Calculated properties

| Compound | Symmetry | Method | Remark | Result | measured |
|---|---|---|---|---|---|
| CeNiC2 | Amm2 | AM05 | - | elastic stiffness coefficient c33 262 GPa; elastic stiffness coefficient c44 118 GPa; elastic stiffness coefficient c66 70.3 GPa | - |
| full-Heusler Pd2HfGa | - | HSEsol | - | net magnetic moment μ 0.00 Bohr magnetons per atom | - |
| Sc3CrO6 | R-3 | RPBE | in its own antiferromagnetic order | net magnetic moment μ 0.00 Bohr magnetons per atom | - |
| KAg2SbS4 | I-42m | r²SCAN-L | - | unit-cell edge length a 6.904 Å; lattice parameter c 8.540 Å | a = 6.886, c = 8.438 Å (crystal structure determination) |
| CuSiO3·H2O dioptase | - | B3LYP | - | E_f -1.70 eV/atom | formation enthalpy = -324.8 kcal/mol for CuSiO3(H2O) (dioptase) |
| β-K2SO4-type thallium selenate | - | PBE | it relaxed far from the starting structure | calculated direct gap Eg^dir 3.40 eV | - |
| gamma-CuTi-type ZrAg | - | vdW-DF3-opt2 | - | unit-cell edge length a 3.469 Å; lattice parameter c 6.563 Å | a = 3.471, c = 6.603 Å (B11) |
| Pb2(VO)3(SeO3)5 | Pnma | B3LYP | - | V spin moment 0.70 μ_B | - |